Computed values

With DFT-PBE, we obtain for K3TbF6 [No. 14] (remark: 4f moments left out) a total magnetic moment per atom of 0.0 Bohr magnetons per atom. With DFT-r2SCAN, we obtain for Mn2TaVO6 [No. 146] an E_form of -2.5 eV per atom. With r2SCAN+rVV10, we obtain for Tl2CdSnTe4 [I-42m] a volume of 33 Å3/atom. Measurements on it find a volume of 32.02 Å³/atom (175 K, diffraction). With DFT-r2SCAN, we obtain for Ba3MgTa2O9 [No. 164] (spin-restricted) a crystallographic density Dx of 7.61 g/cm3 and an E_coh of 6.60 eV per atom. When Ba3MgTa2O9 (perovskite, P-3m1) is measured, the density is 7.637 g/cm³ (theoretical density from lattice constants). Calculations on K2TeBr6 [No. 128] with r2SCAN+rVV10 yield a crystallographic density Dx of 3.85 g/cm3, a formation energy ΔEcp relative to the most competing phases of 8 meV/atom and an E_coh of 2.62 eV per atom. With PBE0, we obtain for RbKMgF4 [No. 160] an E_form of -3.1 eV per atom. Calculations on Ca2Fe2O5 [No. 46] with r2SCAN+rVV10 yield an E_form of -2.5 eV per atom. Experiment gives Ca2Fe2O5 (Pnma) a formation enthalpy of -511.3 kcal/mol (298 K). Calculations on Be4As2Te [No. 119] with r2SCAN+rVV10 yield an E_form of -0.2 eV per atom. Calculations on U6Si5 [No. 12] with DFT-r2SCAN yield a max. atomic moment of 0.68 Bohr magnetons, a spontaneous magnetization of 0.00 T, a magnitude of the spin polarization at the Fermi level of 0.0 % and an energy by which FM order is favored over the best competing order of -8.5 meV per magnetic atom. Calculations on LiCoF4 [No. 109] with r2SCAN+U yield a max. AM spin splitting of 0.27 eV, a mean altermagnetic band splitting of 0.061 eV and an altermagnetic (AM) stabilisation energy ΔE = min(E_non-AM) − min(EAM) of 14.0 meV per magnetic atom. With r2SCAN+rVV10, we obtain for CaHSI [No. 186] a total magnetic moment per atom of 0.0 Bohr magnetons per atom. Calculations on HgCo2O4 [No. 51] with DFT-PBE yield a shear modulus G of 25 GPa and an elastic modulus of 63 GPa.